Calculations on NbW$_2$Mo$_2$ (space group Cm, no. 8) with DFT-r2SCAN yield a density of states within about 0.2 eV of the Fermi energy of 0.434 states/eV per atom.
Calculations on a (110)-oriented surface of chromium disilicide (space group I4/mmm, no. 139) (slab thickness = 8.7 Å) with DFT-PBEsol (remark: doubtful) yield a surface energy per unit area of 2.29 J/m².
With DFT-PBE, we obtain for the (11-20) surface of InAlAsSb (space group R3m) (4.4 Å film) an ionization potential of 5.19 eV.
With MACE-MPA-0 (machine-learned potential), we obtain for a neutral Al vacancy in CoAgAl2 (space group P4/mmm) (32-atom cell, from the pure elements) an E$_{form}$ of 1.63 eV.
Experimentally, PdSe2 (Pbca) has a band gap of 0.5 eV (layered pentagonal, optical transmission and reflection). With DFT (LDA), we obtain for orthorhombic palladium diselenide a calculated band gap E$_g$ of 0.00 eV.
Calculations on a (11$\bar{2}$0)-oriented surface of CuAl (space group R$\bar{3}$m, no. 166) (slab thickness = 5.5 Å) with DFT-r2SCAN (remark: doubtful) yield a density of states within about 0.2 eV of the Fermi energy of 0.416 states/eV per atom.
Calculations on a (101)-oriented surface of SrCo$_2$As$_2$ (space group I4/mmm, no. 139) (slab thickness = 3.7 Å) with DFT-PBEsol yield a workfunction of 4.44 eV.
Calculations on pyrite-type osmium diselenide with DFT-PBE yield a calculated band gap E$_g$ of 0.00 eV.